Re2PrB2 (#70) was studied in PBEsol, quasi-harmonic to first order, where its mean linear thermal expansion at 300 K by PBEsol equals 5.0 10⁻⁶/K, its mean linear thermal expansion from 300 to 1000 K by PBEsol equals 6.0 10⁻⁶/K and its mean Grüneisen parameter at 300 K by PBEsol equals 1.29.
Within DFT (r2SCAN), TaCuN2 (#11) is found to have a formation energy of -0.71 eV/atom.
Measurements on AgReO4 (I41/a) find a volume of 14.18 Å³/atom (297 K, diffraction). Within DFT (r2SCAN), AgReO4 (P-1) is found to have a volume of 17.8 Å³/atom.
Within a symmetry test for piezoelectricity, InK3F6 (#148) is found to have a largest piezoelectric shear coefficient of 0.0 pC/N.
TaAgS3 (#63) was studied in hybrid DFT (HSE06), where its calculated least direct gap equals 0.72 eV.
Within DFT (r2SCAN), GaNiLi2 (#216) is found to have a resistivity at 300 K of 8.3 μΩ cm.
Hg4SbCl5 (#1) was studied in r2SCAN+rVV10 with independent particles and HSE06's gap, at long wavelengths, where its long-wave birefringence by independent particles equals 1.088 and its long-wave refractive index by independent particles equals 2.65.
Experimentally, AgCrS2 (R3m) has a volume of 18.11 Å³/atom (diffraction). AgCrS2 (R3m) was studied in DFT (r2SCAN), where its volume equals 18.3 Å³/atom.
BaAuGa (P63/mmc) was studied in DFT (r2SCAN), where its volume equals 28.6 Å³/atom.
Within DFT (PBEsol), Sc2H3 (P-4m2) is found to have a volume of 10.5 Å³/atom.
When GaS (phase not stated) is measured, the smallest direct gap is 3.05 eV (single crystal, 77 K). Within hybrid DFT (HSE06), GaS (#12) is found to have a calculated least direct gap of 3.00 eV.
AuFeBa2O5 (#47) was studied in DFT (r2SCAN), where its magnetic moment equals 0.50 μB/atom.
Within DFT (r2SCAN), Na3SbSeS3 (#160) is found to have an electronic permittivity of 4.55, a lowest optical vibration of 52 cm⁻¹, a highest vibration at Γ, with the longitudinal shift of 400 cm⁻¹ and a frequency of Na in step with its own copies of 127 cm⁻¹.
BeLiNaI4 (#82) was studied in r2SCAN+rVV10, where its shear modulus equals 2.2 GPa and its Young's modulus equals 6.3 GPa.
SnBeF4 (#11) was studied in r2SCAN, of the electrons alone, at long wavelengths, where its refractive index equals 1.588 and its birefringence equals 0.052.
LiKO (#64) was studied in a calculation of effective masses (r2SCAN on HSE06's structure, without spin-orbit coupling) (remark: or more), where its hole mass in the heaviest direction equals 50 mₑ.